DFT results

HSE06 hybrid DFT gives Mg2YSnN (P4/mmm, No. 123) a theoretical energy gap of 0.0 eV. DFT-LDA predicts that MgPb3Sn2Se6 (P3m1, No. 156) (applied [11-20]–[1-100] shear of +1.8%) has a theoretical energy gap of 0.0 eV. vdW-DF2 predicts that Ca2In2S5 (P-3m1, No. 164) (biaxially strained by -1.6% in the (0001) plane) has a theoretical energy gap of 0.4 eV. B3PW91 predicts that AlGa3As2Sb2 (C2, No. 5) has a theoretical energy gap of 1.5 eV. CAM-B3LYP gives ScSn2NbO6 (Amm2, No. 38) a theoretical energy gap of 6.3 eV. HSE06 hybrid DFT gives MgSc2Pt2 (Immm, No. 71) a theoretical energy gap of 0.0 eV. GGA-PBEsol gives ZrTiGe2O8 (Immm, No. 71) (pressurized to 10 GPa) a theoretical energy gap of 1.5 eV. HSE06 hybrid DFT predicts that ordered Ge0.5Si3.5C (R3m, No. 160) (pressurized to 4 GPa) has a theoretical energy gap of 0.0 eV. r2SCAN meta-GGA gives In6PSb5 (C222) (at 2 GPa) a theoretical energy gap of 0.3 eV. HSE06 hybrid DFT gives HfZrS3Te (P3m1, No. 156) a theoretical energy gap of 0.0 eV. r2SCAN+SOC predicts that L12 Pt3Ni (applied [110]–[001] shear of +6.75%) has a theoretical energy gap of 0.0 eV. r2SCAN meta-GGA predicts that Hf2MnRh (P4/mmm, No. 123) has a theoretical energy gap of 0.0 eV. As measured, KSnSb (P63mc) has an optical gap of 0.54 eV (from a Tauc plot for an indirect gap, at an unstated temperature, by diffuse reflectance). MS2 predicts that KSnSb (P3m1) has a theoretical energy gap of 0.4 eV. r2SCAN+SOC predicts that SrLaCuIn (F-43m) (on the lattice of SrLaAuIn) has a theoretical energy gap of 0.0 eV. B3LYP predicts that ordered Ba0.75Ca0.25O (Cmmm, No. 65) has a theoretical energy gap of 3.6 eV. GGA-PBEsol gives HfTaTi2N4 (Cmmm, No. 65) a theoretical energy gap of 0.0 eV. HSE06 hybrid DFT gives Pb5SSe3Te (I4mm, No. 107) (-2.25% strain applied along the [001] axis) a theoretical energy gap of 0.7 eV. M08-SO gives K2Li2ThO4 (C2/m, No. 12) (biaxially strained by -0.75% in the (001) plane) a theoretical energy gap of 6.7 eV. HISS predicts that La2Ti2GeO9 (C2/m) has a theoretical energy gap of 5.2 eV. Experimentally, Ba2ScSbO6 (Fm-3m) has a band gap of 4.2 eV (powder, diffuse reflectance). HSE06 hybrid DFT gives double perovskite Ba2ScSbO6 a theoretical energy gap of 5.4 eV. HSEsol gives RuPdP (F-43m, No. 216) a theoretical energy gap of 0.0 eV. DFT-LDA predicts that Ta3Mo2WB6 (C2, No. 5) has a theoretical energy gap of 0.0 eV. rVV10 gives Y2Br4ICl (Cm, No. 8) a theoretical energy gap of 3.1 eV. BEEF-vdW gives HfSn2S5Se (P3m1) (remark: doubtful: it relaxed to a cell whose proportions differ from the given one's by over 8%) a theoretical energy gap of 0.6 eV. HSEsol+SOC predicts that La2AgAuIn2Ga4 (C2, No. 5) (biaxially strained by -1.6% in the (001) plane) has a theoretical energy gap of 0.0 eV. DFT-LDA predicts that Ga2AlInAs3Sb (Cm, No. 8) (biaxially strained by -1% in the (100) plane) has a theoretical energy gap of 0.2 eV. AM05 gives Pb4CdS3Se2 (I4mm, No. 107) a theoretical energy gap of 0.2 eV. HSE12 gives antiperovskite Sr3SnO (Pm-3m, No. 221) (+1.6% strain along the [001] axis, no transverse cell relaxation) a theoretical energy gap of 0.3 eV. HSE06 hybrid DFT predicts that NaCaLuH6 (P-6, No. 174) (biaxially strained by -0.5% in the (0001) plane) has a theoretical energy gap of 4.2 eV. HISS predicts that Cd3Hg3Se5Te (P3m1) (-1% biaxial strain in the (10-10) plane) has a theoretical energy gap of 0.3 eV. r2SCAN meta-GGA gives InGa3VSb5 (R3m) a theoretical energy gap of 0.0 eV. r2SCAN meta-GGA gives HfNbSi4C6 (Cm, No. 8) a theoretical energy gap of 0.0 eV.